Calculated properties

| formula | space group | system | experiment | theory | remark | result |
|---|---|---|---|---|---|---|
| trigonal ZrBaAs₂O₈ | P3̄, #147 | - | - | PBEsol | - | shear modulus (Hill average) 25.49 GPa; Young's modulus (Hill average) 59.01 GPa; elastic constant C11 54.30 GPa; elastic constant C12 -3.35 GPa; elastic constant C13 28.63 GPa |
| orthorhombic Rb₂TeS₂ | Cmc2₁, #36 | - | - | HSE06 | - | computed smallest direct gap 1.990 eV |
| tetragonal Sn₂Rh | I4/mcm, #140 | +2% biaxial strain in the (001) plane | - | HISS | without LO-TO splitting | highest zone-center phonon 247 cm-1 |
| MgCu2SiTe4 | I-42m | - | - | OFR2 | - | computed band gap 0.85 eV |
| rhombohedral SnPbSSe | R3m, #160 | +2.4% biaxial strain in the (0001) plane | - | SOGGA | - | volume 26.1 Å³/atom |
| trigonal Sn₄SiS₄Se₆ | P3m1, #156 | - | - | PET-OMAD-S+D3(BJ) (machine-learned potential) | - | elastic constant C44 15.49 GPa; Poisson's ratio (Hill average) 0.276 |
| LaCu2InO4 | P-3m1 | - | - | HISS+SOC | without LO-TO splitting | highest zone-center phonon 734 cm-1 |
| orthorhombic CoCsS₂ | Immm, #71 | -2.4% uniaxial strain along [001] | - | r2SCAN | without LO-TO splitting | highest zone-center phonon 395 cm-1 |
| MgGeF4 | Amm2 | - | - | PET-MAD-S 1.6 (machine-learned potential) | - | lowest optical phonon at the zone centre (negative if imaginary) -84.41 cm⁻¹ |
| tetragonal SnGaMn | I4mm, #107 | +1.5% biaxial strain in the (001) plane, other dimensions held | - | r2SCAN | - | magnetic moment 0.00 μB/atom |
| orthorhombic GeHfO₄ | C222₁, #20 | - | - | HSE06 | - | density 3.468 g/cm³; mean distance to the nearest neighbour 1.764 Å; lattice constant a 8.451 Å; lattice constant b 8.451 Å; lattice constant c 8.450 Å; mean distance from the Hf site to its 4 nearest neighbours 1.928 Å |
| rhombohedral Al₃WHf₂ | R3̄m, #166 | - | - | PET-OMAD-S (machine-learned potential) | without LO-TO splitting | highest zone-center phonon 484 cm-1 |
| MgHg2TeSSe | P21 | - | - | r2SCAN | - | volume 29.1 Å³/atom |
| tetragonal AlMn₅ | P4/mmm, #123 | - | - | LDA | doubtful | magnetic moment 0.35 μB/atom |
| hexagonal AlRuNb | P6̄m2, #187 | - | - | r2SCAN | - | density 7.873 g/cm³; mean distance to the nearest neighbour 2.619 Å; lattice constant a 4.312 Å; lattice constant c 2.895 Å; mean distance from the Al site to its 3 nearest neighbours 2.489 Å |
| tetragonal SnSr₂BaO | P4/mmm, #123 | - | - | r2SCAN | - | volume 29.2 Å³/atom |
| rhombohedral Ga₃B₂P₃Sb₂ | R3m, #160 | -0.5% biaxial strain in the (0001) plane | - | PET-OMAD-S (machine-learned potential) | - | volume 19.0 Å³/atom |
| wurtzite beryllium oxide | - | -2.25% uniaxial strain along [0001], other dimensions held | - | r2SCAN | - | energy relative to the unstrained cell 5.846 meV/atom; uniaxial stress, positive in tension -11.62 GPa |
| rhombohedral BiRbTe₂ | R3̄m, #166 | - | - | PBEsol | - | bulk modulus 27 GPa |
| tetragonal In₃RuFe₂ | P4/mmm, #123 | - | - | LDA | - | magnetic moment 0.62 μB/atom |
| Y3CoAl3Si2 | P-62m | - | - | SevenNet-0 (machine-learned potential) | - | volume 19.1 Å³/atom |
| tetragonal SnAlAgS₄ | I4̄, #82 | - | - | r2SCAN | - | computed band gap 2.04 eV |
| SrSnO3 | Imma | +4.5% shear strain between [001] and [100] | - | PBEsol | without LO-TO splitting | highest zone-center phonon 731 cm-1 |
| monoclinic OsSbS | P2₁/c, #14 | - | - | PET-OMAD-S (machine-learned potential) | - | bulk modulus 150 GPa |
| CdCl2-type magnesium chloride | - | - | band gap 9.2 eV | SOGGA11-X | - | computed band gap 8.91 eV |
| tetragonal RhMo | P4/mmm, #123 | - | - | RPA@r²SCAN | - | energy relative to the Pmma structure 33.70 meV/atom |
| Sc3S4 | I4/mmm | - | - | PBEsol | - | volume 19.0 Å³/atom |
| rhombohedral vanadium sesquioxide | - | -3% biaxial strain in the (10-10) plane, other dimensions held | - | MGGAC | - | magnetic moment 0.53 μB/atom |
| orthorhombic ZrGe₂C₃ | Imm2, #44 | on the lattice of ZrSi2C3 | - | PBEsol | - | computed smallest direct gap 0.565 eV |
| wurtzite zinc selenide | - | -4.5% biaxial strain in the (10-10) plane | unstrained ZnSe (F-43m): electronic permittivity 5.9; unstrained ZnSe (phase not stated): refractive index 2.66 (single crystal, at 550 nm, cubic) | PBEsol+D3(BJ) | - | lowest optical phonon at the zone centre (negative if imaginary) 36.74 cm⁻¹; mean electronic relative permittivity 7.257; long-wavelength refractive index (mean over directions) 2.694 |
| rhombohedral GeBi₂SeTe₃ | R3m, #160 | +1.2% biaxial strain in the (11-20) plane | - | r²SCAN+rVV10 | - | volume 31.8 Å³/atom |
| 1T-VTe2 | P-3m1 | +6.75% shear strain between [1-100] and [11-20] | - | HSE12s | - | computed band gap 0.00 eV |